DFT results

GFN1-xTB (tight binding) run on In2Ga3AlN6 (space group Cm) finished: atomic volume = 14.1 Å3/atom
PBE run on cubic tin monotelluride finished: atomic volume = 32.7 Å3/atom; vs expt.: volume = 31.45 Å³/atom (diffraction)
r2SCAN run on InGa3Al2P2As4 (space group P1) finished: atomic volume = 22.8 Å3/atom
rev-vdW-DF2 run on monoclinic MnSb2S4, under biaxial strain of -1.5% in the (001) plane finished: atomic volume = 22.4 Å3/atom; vs expt.: unstrained MnSb2S4 (Pnma): volume = 22.45 Å³/atom (diffraction)
GFN1-xTB (tight binding) run on Ge5Si (space group Imm2), under biaxial strain of +1% in the (001) plane finished: atomic volume = 24.2 Å3/atom
PET-OMat-S (machine-learned potential) run on NbBGe2 (space group P3m1) finished: atomic volume = 17.4 Å3/atom
PBEsol run on SnSi3CGe3 (space group Pm), under biaxial strain of +3% in the (001) plane finished: atomic volume = 20.6 Å3/atom
PET-OMAD-S (machine-learned potential) run on Mg2ZnPb2 (space group P2/c) (remark: doubtful: it relaxed to a cell whose proportions differ from the given one's by over 8%) finished: atomic volume = 24.9 Å3/atom
r2SCAN run on ordered Mg0.1Cd0.1Hg0.8Se (space group P3m1) finished: atomic volume = 29.3 Å3/atom
LDA run on wurtzite aluminium antimonide (space group P63mc) finished: atomic volume = 28.4 Å3/atom; vs expt.: AlSb (F-43m): volume = 28.86 Å³/atom (diffraction)
PBE run on Li2SbOF5 (space group P31), under biaxial strain of +1.6% in the (0001) plane finished: atomic volume = 11.8 Å3/atom
rigid-ion Morse (force field) run on Zr2GeSiO8 (space group I-4), +1.5% biaxial strain in the (110) plane finished: atomic volume = 10.4 Å3/atom